| Crystal | Symmetry | Theory | V/N [Å³ per atom] | experimental value |
|---|---|---|---|---|
| Sn2Ir | Fm-3m, #225 | PBEsol | 21.3 | volume 21.22 Å³/atom (diffraction) |